* IrCoNi$_{2}$Si$_{8}$ (R-3m, No. 166), at 6 GPa: DFT-PBEsol volume 13.0 Å³/atom
* CaMgZn2Al2 (P-3m1): SevenNet-0 (machine-learned potential) volume 20.1 Å³/atom
* Pb$_{2}$HgSnSe$_{2}$S$_{2}$ (Pm, No. 6): PET-MAD-S 1.6 (machine-learned potential) volume 27.4 Å³/atom
* GdY2Ag3In3 (Amm2): DFT-PBEsol volume 22.6 Å³/atom
* MgGeP2 (I-42d), at 1.5 GPa: OFR2 volume 21.4 Å³/atom
* GeAt$_{2}$ (P6$_{3}$mc, No. 186): rev-vdW-DF2 volume 38.1 Å³/atom
* Ti$_{8}$Co (I4/mmm, No. 139), at 12 GPa: GFN1-xTB (tight binding) volume 15.3 Å³/atom
* InB2N3 (P63/m): rVV10 volume 11.5 Å³/atom
* Fe$_{2}$NiSi (P4/mmm, No. 123): PET-OMat-S (machine-learned potential) volume 11.2 Å³/atom
* BaSb2Nb2O9 (I4/mmm): rev-vdW-DF2 volume 13.3 Å³/atom
* R-niobium pentoxide, +2.4% uniaxial strain along [001]: DFT (r2SCAN) volume 14.2 Å³/atom [experiment: unstrained Nb2O5 (C2/m): volume = 14.64 Å³/atom (diffraction)]
* Sn$_{6}$Ge$_{5}$Si (P3m1, No. 156), -2.4% biaxial strain in the (0001) plane: DFT-PBEsol volume 27.4 Å³/atom
* Li6PO5I (F-43m), +3% biaxial strain in the (001) plane: DFT (r2SCAN) volume 11.8 Å³/atom
* Ni2CuTi5 (Imm2): DFT (r2SCAN) volume 14.3 Å³/atom
* Co3Pd4Ni (Pmm2), -0.5% uniaxial strain along [010]: DFT-PBEsol volume 12.7 Å³/atom
* Co$_{2}$Ag$_{3}$Al$_{3}$ (P4/mmm, No. 123), at 7.5 GPa: r2SCAN+rVV10 (remark: doubtful) volume 13.5 Å³/atom